[HSE03] InAl2P3 in P3m1, at a pressure of 3 GPa: theoretical E_g = 1.67 eV
[r2SCAN+D3(BJ)-ATM+SOC] V4N3 in I4/mmm: volume = 9.3 A^3/atom
[MACE-MPA-0 (machine-learned potential)] YGaOSe2 in P4/nmm: formation energy from the elements = -1.80 eV per atom
[PBEsol] NbPdGa in I4mm: formation energy from the elements = -0.49 eV per atom
[r2SCAN+SOC] InGa2BP3Sb in Amm2: hole eff. mass (directional harmonic avg.) = 0.186 m_0, mixing enthalpy with respect to Amm2 In3BP3Sb and Amm2 Ga3BP3Sb = 0.550 meV atom⁻¹
[TASK] Mg2ZnSeTe2 in I-4m2: hole eff. mass (directional harmonic avg.) = 0.506 m_0
[LDA] CdIrNiPb in F-43m: density of states within about 0.2 eV of the Fermi energy = 0.727 states/eV per atom, mean Fermi speed = 4.673 10⁵ m/s
[PBEsol] NaBaAgSnSe4 in I-4 (remark: without LO-TO splitting): ω_max(Γ) = 229 1/cm
[PBEsol] Ti6Nb2VZn3 in Cmmm, biaxially strained by -1.2% in the (001) plane (remark: without LO-TO splitting): ω_max(Γ) = 263 1/cm
[r²SCAN] PbBi2TiO6 in R3, on the lattice of PbBi2ZrO6: lowest Γ-point phonon frequency excluding acoustic modes (imaginary reported as negative) = 62.88 1/cm
[r²SCAN] CdPbF6 in R-3, +3% biaxial strain in the (0001) plane, other dimensions held (remark: without LO-TO splitting): ω_max(Γ) = 541 1/cm
[DD-r2SCANH] Ba2HfZrO6 in Fm-3m, at a pressure of 5 GPa: theoretical E_g = 5.75 eV
[HSE06] SnGe3O8 in Immm: theoretical direct band gap = 3.278 eV
[PBEsol] magnesium gallium oxide in Cmcm: ε(0) = 35.1 [measured: MgGa2O4 (alloy, Fd-3m): static permittivity = 9.4 (microwave Hakki-Coleman resonator)]
[r²SCAN] Mg2CdZn3O6 in P3m1, +1.6% biaxial strain in the (10-10) plane: lowest Γ-point phonon frequency excluding acoustic modes (imaginary reported as negative) = 57.62 1/cm, mean high-frequency relative permittivity = 4.307, zero-frequency electronic refractive index (directional average) = 2.075
[r2SCAN+D3(BJ)-ATM] Au4H4SeS3 in Cm: volume = 18.8 A^3/atom